DFT results

With PET-MAD-S 1.6 (machine-learned potential), we obtain for cubic uranium germanide (UGe₃) [Pm-3m] an atomic volume of 18.2 Å3/atom. Measurements on it find a volume of 18.60 Å³/atom (diffraction).